{"formula": "Y2NiMnO6", "sg": "C2/m, #12", "xc": "r²SCAN+U", "Ni magnetic moment [μB]": 1.64, "Mn magnetic moment [μB]": 2.71, "lab value": "Y2NiMnO6 (P21/c): ordered moment 1.77 μB (for Ni, 10 K, neutron powder diffraction), ordered moment 3.12 μB (for Mn, 10 K, neutron powder diffraction)"}
{"formula": "CrAmO6", "sg": "C2, #5", "xc": "r²SCAN+rVV10", "average QTAIM atomic volume of Cr [Å³]": 7.2, "average QTAIM atomic volume of Am [Å³]": 14.5, "average QTAIM atomic volume of O [Å³]": 14.5}
{"formula": "La2PdCu3As4", "sg": "P-4m2, #115", "xc": "r2SCAN", "real part of the relative permittivity at 633 nm": 5.1, "ε″(633 nm)": 21}
{"formula": "LaRh2GaP", "sg": "P4/nmm", "xc": "r2SCAN", "electron occupation of the 5d subshell per lanthanum atom": 2.1, "occupied La 5d band center relative to the Fermi level [eV]": -2.94, "electron occupation of the 4f subshell per lanthanum atom": 0.2, "occupied La 4f band center relative to the Fermi level [eV]": -2.08, "electron occupation of the 4d subshell per rhodium atom": 8.3, "occupied Rh 4d band center relative to the Fermi level [eV]": -2.96}
{"formula": "Li4CoAlO6", "sg": "C2, #5", "xc": "r²SCAN+U shifted to the HSE06 gap", "long-wavelength index of refraction": 2.49, "electronic part of the relative permittivity (εel)": 6.18, "optical constant n at 589 nm": 3.07, "birefringence in the long-wavelength limit": 0.210, "refractive-index anisotropy at 589 nm": 0.455, "optical absorption edge at 1 μm⁻¹ (direct transitions only) [eV]": 2.17}
{"formula": "Li4Ag4Al", "sg": "I4/mmm, #139", "xc": "r2SCAN", "wavelength of the dip in R(λ) [nm]": 420, "reflectance at the local minimum of the reflection spectrum [%]": 58}
{"formula": "YNiSb", "sg": "P63/mmc", "xc": "r2SCAN", "avg. Bader charge (Y) [e]": 1.72, "avg. Bader charge (Ni) [e]": -0.67, "avg. Bader charge (Sb) [e]": -1.06}
{"formula": "Li2RuO4", "sg": "P4_122, #91", "xc": "r2SCAN", "magnetization M [μB per atom]": 0.29}